DFT-PBEsol run on YCuSi (P63/mmc) finished: heat of formation = -0.73 eV/atom
r2SCAN+D3(BJ) run on VSCl (C2/m) finished: shortest center-to-vertex distance in the S coordination polyhedron = 2.271 Å, longest S bond length in the first coordination shell = 2.275 Å
DFT-r2SCAN run on Au (Cmcm, No. 63) finished: volume per atom = 17.6 Å³ per atom [experiment: Au (Fm-3m): volume 16.96 Å³/atom (diffraction)]
DFT-r2SCAN run on SnHg2SiAs4 (I-42m, No. 121) finished: density of electronic states g(E) within roughly 0.2 eV on either side of the Fermi level = 0.087 states/eV per atom
DFT-r2SCAN run on CoZr2As2 (P63/mmc, No. 194) finished: theoretical density = 7.457 g/cm3, nearest-neighbor distance averaged over all atoms = 2.561 Å, a = 3.995 Å, cell parameter along the c axis = 12.61 Å, ⟨d⟩ from the Co site to its 3 NNs = 2.307 Å
DFT-PBEsol run on Co5Si (Cmmm), spins ferromagnetic finished: heat of formation = -0.21 eV/atom
DFT-r2SCAN run on SnMnTl2Te4 (I-42m, No. 121), biaxial ε∥ = -2%, (001) plane finished: a = 8.472 Å, cell parameter along the c axis = 7.210 Å, theoretical density = 7.013 g/cm3, nearest-neighbor distance averaged over all atoms = 2.986 Å, shortest center-to-vertex distance in the Mn coordination polyhedron = 2.782 Å, longest Mn bond length in the first coordination shell = 2.782 Å [experiment: unstrained SnMnTl2Te4 (I-42m): a = 8.45 Å]
rVV10 run on SnTi2NbS8 (P3m1, No. 156) finished: volume per atom = 21.0 Å³ per atom